Task: estimate the PET-OMat-S (machine-learned potential) result for Ta₂W₃Ru₄ (P3̄m1).
Answer: shear modulus (Hill average) 71.82 GPa, Young's modulus (Hill average) 195.9 GPa, elastic constant C11 374.5 GPa, elastic constant C12 215.8 GPa, elastic constant C13 161.0 GPa and elastic constant C33 347.7 GPa

Task: estimate the PET-MAD-S 1.6 (machine-learned potential) result for Mg2PN3 (Cmc21).
Answer: shear modulus (Hill average) 90.83 GPa, Young's modulus (Hill average) 227.5 GPa, Poisson's ratio (Hill average) 0.252, longitudinal speed of sound in a polycrystal 9.376 km/s, transverse speed of sound in a polycrystal 5.396 km/s and elastic Debye temperature 807.4 K

Task: estimate the MACE-MPA-0 (machine-learned potential) result for ZrNbSiGe (Pmmm).
Answer: shear modulus (Hill average) 55.67 GPa, Young's modulus (Hill average) 147.3 GPa, Poisson's ratio (Hill average) 0.323, longitudinal speed of sound in a polycrystal 5.611 km/s, transverse speed of sound in a polycrystal 2.866 km/s and elastic Debye temperature 368.6 K

Q: What does SevenNet-0 (machine-learned potential) give for Zr₆WPd (I4/mmm) (same cell size and shape as Nb₆WPd)?
A: The shear modulus (Hill average) is 17.69 GPa, the Young's modulus (Hill average) is 51.64 GPa, the elastic constant C11 is 257.0 GPa, the elastic constant C12 is 186.4 GPa, the elastic constant C13 is 194.2 GPa and the elastic constant C33 is 258.6 GPa.

Task: estimate the EAM (force field) result for Pt₄PdNi₅ (P4/mmm).
Answer: shear modulus (Hill average) 56.35 GPa, Young's modulus (Hill average) 154.6 GPa, elastic constant C11 285.7 GPa, elastic constant C12 140.5 GPa, elastic constant C13 182.4 GPa and elastic constant C33 227.9 GPa

Task: estimate the PET-OMat-S (machine-learned potential) result for Nb₃WC₂N₂ (P3m1).
Answer: shear modulus (Hill average) 155.5 GPa, Young's modulus (Hill average) 400.6 GPa, elastic constant C11 528.5 GPa, elastic constant C12 214.9 GPa, elastic constant C13 198.8 GPa and elastic constant C33 550.2 GPa

Q: What does SevenNet-0 (machine-learned potential) give for Tl₂PbGe₂Te₄ (C2/m)?
A: The shear modulus (Hill average) is 5.52 GPa, the Young's modulus (Hill average) is 14.72 GPa, the Poisson's ratio (Hill average) is 0.334, the longitudinal speed of sound in a polycrystal is 1.765 km/s, the transverse speed of sound in a polycrystal is 0.882 km/s and the elastic Debye temperature is 91.78 K.

Task: estimate the SevenNet-0 (machine-learned potential) result for Ga₂Si₂S₇ (C2/m).
Answer: shear modulus (Hill average) 18.51 GPa, Young's modulus (Hill average) 47.53 GPa, Poisson's ratio (Hill average) 0.283, longitudinal speed of sound in a polycrystal 4.676 km/s, transverse speed of sound in a polycrystal 2.570 km/s and elastic Debye temperature 301.6 K

Q: What does PBEsol give for MgSiN₂ (Cm) (same cell size and shape as MgGeN₂)?
A: The shear modulus (Hill average) is 90.77 GPa, the Young's modulus (Hill average) is 215.0 GPa, the Poisson's ratio (Hill average) is 0.184, the longitudinal speed of sound in a polycrystal is 9.110 km/s and the transverse speed of sound in a polycrystal is 5.668 km/s.
In experiments on unstrained MgSiN2 (Pna21), the shear modulus is 113 GPa (powder), the Young's modulus is 281 GPa (powder), the Poisson's ratio is 0.246 (powder), the longitudinal speed of sound is 10.33 km/s (polycrystal) and the transverse speed of sound is 5.99 km/s (polycrystal).

Task: estimate the PET-MAD-S 1.6 (machine-learned potential) result for KCd₂Hg₂P₃ (R3̄m).
Answer: shear modulus (Hill average) 22.60 GPa, Young's modulus (Hill average) 57.85 GPa, elastic constant C11 103.1 GPa, elastic constant C12 45.94 GPa, elastic constant C13 18.17 GPa and elastic constant C33 54.64 GPa

Task: estimate the EAM (force field) result for bcc Cu.
Answer: shear modulus (Hill average) 22.97 GPa, Young's modulus (Hill average) 64.87 GPa, energy relative to the fcc structure 28.36 meV/atom and Poisson's ratio (Hill average) 0.412
When Cu (Fm-3m) is measured, the shear modulus is 46.4 GPa (annealed) and the Poisson's ratio is 0.343 (rolled). When Cu (fcc, Fm-3m) is measured, the Young's modulus is 129.8 GPa.

Q: What does MACE-MPA-0 (machine-learned potential) give for HgScAu (P63/mmc)?
A: The shear modulus (Hill average) is 29.43 GPa, the Young's modulus (Hill average) is 79.20 GPa, the energy relative to the P-62m structure is -53.76 meV/atom, the Poisson's ratio (Hill average) is 0.346, the longitudinal speed of sound in a polycrystal is 3.227 km/s and the transverse speed of sound in a polycrystal is 1.568 km/s.

Task: estimate the SevenNet-l3i5 (machine-learned potential) result for Fe₃Co₄Si₂ (P3̄m1).
Answer: shear modulus (Hill average) 46.68 GPa, Young's modulus (Hill average) 129.3 GPa, elastic constant C11 297.8 GPa, elastic constant C12 145.0 GPa, elastic constant C13 112.6 GPa and elastic constant C33 353.3 GPa

Q: What does PET-OMat-S (machine-learned potential) give for CrMn2AuN (P4/mmm)?
A: The shear modulus (Hill average) is 69.75 GPa, the Young's modulus (Hill average) is 178.7 GPa, the elastic constant C11 is 227.0 GPa, the elastic constant C12 is 114.0 GPa, the elastic constant C13 is 75.90 GPa and the elastic constant C33 is 238.3 GPa.

Task: estimate the PET-OMAD-S (machine-learned potential) result for ZnIn₄As₄S (R3m).
Answer: shear modulus (Hill average) 24.08 GPa, Young's modulus (Hill average) 62.98 GPa, elastic constant C11 91.33 GPa, elastic constant C12 38.48 GPa, elastic constant C13 32.44 GPa and elastic constant C33 101.8 GPa

Task: estimate the PBEsol result for FeCuO3 (R-3).
Answer: shear modulus (Hill average) 36.02 GPa, Young's modulus (Hill average) 101.6 GPa, largest spin moment on one atom 1.742 μB, Poisson's ratio (Hill average) 0.411, longitudinal speed of sound in a polycrystal 6.259 km/s and transverse speed of sound in a polycrystal 2.438 km/s

Q: What does PET-MAD-S 1.6 (machine-learned potential) give for La₄CSeS (Imma)?
A: The shear modulus (Hill average) is 34.92 GPa, the Young's modulus (Hill average) is 87.34 GPa, the Poisson's ratio (Hill average) is 0.250, the longitudinal speed of sound in a polycrystal is 4.340 km/s, the transverse speed of sound in a polycrystal is 2.504 km/s and the elastic Debye temperature is 269.7 K.

Task: estimate the Stillinger-Weber (force field) result for HgZn₆S₇ (R3m).
Answer: shear modulus (Hill average) 22.01 GPa, Young's modulus (Hill average) 60.26 GPa, elastic constant C11 102.8 GPa, elastic constant C12 58.15 GPa, elastic constant C13 62.78 GPa and elastic constant C33 119.2 GPa

Q: What does PET-MAD-S 1.6 (machine-learned potential) give for TiZnPt₁₀P₂ (I4/mmm)?
A: The shear modulus (Hill average) is 71.05 GPa, the Young's modulus (Hill average) is 191.1 GPa, the elastic constant C11 is 343.9 GPa, the elastic constant C12 is 118.7 GPa, the elastic constant C13 is 150.2 GPa and the elastic constant C33 is 321.0 GPa.

Task: estimate the MACE-MPA-0 (machine-learned potential) result for CeLi2Zn3 (P6/mmm).
Answer: shear modulus (Hill average) 28.22 GPa, Young's modulus (Hill average) 71.63 GPa, elastic constant C11 86.24 GPa, elastic constant C12 29.54 GPa, elastic constant C13 37.48 GPa and elastic constant C33 84.19 GPa

Q: What does HSE06 give for NbGa (Pnma)?
A: The shear modulus (Hill average) is 97.81 GPa, the Young's modulus (Hill average) is 246.4 GPa, the highest zone-centre vibration of the computed cell is 297.6 cm⁻¹, the Poisson's ratio (Hill average) is 0.260, the longitudinal speed of sound in a polycrystal is 6.060 km/s and the transverse speed of sound in a polycrystal is 3.452 km/s.

Q: What does SevenNet-l3i5 (machine-learned potential) give for AuIn₃P₂Te₂ (P4̄m2)?
A: The shear modulus (Hill average) is 14.88 GPa, the Young's modulus (Hill average) is 40.30 GPa, the elastic constant C11 is 70.53 GPa, the elastic constant C12 is 26.02 GPa, the elastic constant C13 is 37.86 GPa and the elastic constant C33 is 71.22 GPa.

Task: estimate the PET-MAD-S 1.6 (machine-learned potential) result for BaCdNH (P6₃mc).
Answer: shear modulus (Hill average) 29.43 GPa, Young's modulus (Hill average) 74.30 GPa, elastic constant C11 102.2 GPa, elastic constant C12 37.68 GPa, elastic constant C13 34.82 GPa and elastic constant C33 63.31 GPa

Task: estimate the MACE-MPA-0 (machine-learned potential) result for ZrPdAg (I4mm).
Answer: shear modulus (Hill average) 48.14 GPa, Young's modulus (Hill average) 129.1 GPa, elastic constant C11 154.2 GPa, elastic constant C12 129.4 GPa, elastic constant C13 99.07 GPa and elastic constant C33 267.7 GPa

Task: estimate the MACE-MPA-0 (machine-learned potential) result for HfTa2N (Cmc21) (remark: doubtful: it relaxed to a cell whose proportions differ from the given one's by over 8%).
Answer: shear modulus (Hill average) 73.59 GPa, Young's modulus (Hill average) 198.6 GPa, Poisson's ratio (Hill average) 0.350, longitudinal speed of sound in a polycrystal 4.651 km/s, transverse speed of sound in a polycrystal 2.237 km/s and elastic Debye temperature 299.3 K

Task: estimate the PET-OMat-S (machine-learned potential) result for CrVF₆ (R3̄).
Answer: shear modulus (Hill average) 37.86 GPa, Young's modulus (Hill average) 77.68 GPa, elastic constant C11 65.68 GPa, elastic constant C12 -19.77 GPa, elastic constant C13 23.73 GPa and elastic constant C33 98.42 GPa

Task: estimate the CHGNet 0.3.0 (machine-learned potential) result for Ni₄ZnO₈ (R3̄m).
Answer: shear modulus (Hill average) 31.66 GPa, Young's modulus (Hill average) 82.72 GPa, elastic constant C11 156.9 GPa, elastic constant C12 55.76 GPa, elastic constant C13 36.48 GPa and elastic constant C33 95.23 GPa

Task: estimate the PET-MAD-S 1.6 (machine-learned potential) result for Hf₂NbMo₃ (R3̄m).
Answer: shear modulus (Hill average) 62.06 GPa, Young's modulus (Hill average) 165.9 GPa, elastic constant C11 255.6 GPa, elastic constant C12 139.0 GPa, elastic constant C13 110.0 GPa and elastic constant C33 297.5 GPa

Q: What does MACE-MPA-0 (machine-learned potential) give for Co4Pd3Cu (Immm)?
A: The shear modulus (Hill average) is 76.18 GPa, the Young's modulus (Hill average) is 199.3 GPa, the Poisson's ratio (Hill average) is 0.308, the longitudinal speed of sound in a polycrystal is 5.266 km/s, the transverse speed of sound in a polycrystal is 2.772 km/s and the elastic Debye temperature is 393.0 K.

Task: estimate the PET-OMat-S (machine-learned potential) result for Mn₂Ir₄TlAl (P4/mmm) (remark: not the ground state).
Answer: shear modulus (Hill average) 74.08 GPa, Young's modulus (Hill average) 196.2 GPa, elastic constant C11 278.6 GPa, elastic constant C12 114.3 GPa, elastic constant C13 162.8 GPa and elastic constant C33 240.8 GPa

Q: What does PET-OMat-S (machine-learned potential) give for TiFe₂CoNi (P4mm)?
A: The shear modulus (Hill average) is 45.20 GPa, the Young's modulus (Hill average) is 123.0 GPa, the elastic constant C11 is 176.8 GPa, the elastic constant C12 is 157.6 GPa, the elastic constant C13 is 122.3 GPa and the elastic constant C33 is 171.5 GPa.

Q: What does PET-OMAD-S (machine-learned potential) give for Ca₃PtPd₈ (R3̄m)?
A: The shear modulus (Hill average) is 48.65 GPa, the Young's modulus (Hill average) is 129.0 GPa, the elastic constant C11 is 187.4 GPa, the elastic constant C12 is 91.43 GPa, the elastic constant C13 is 82.14 GPa and the elastic constant C33 is 225.8 GPa.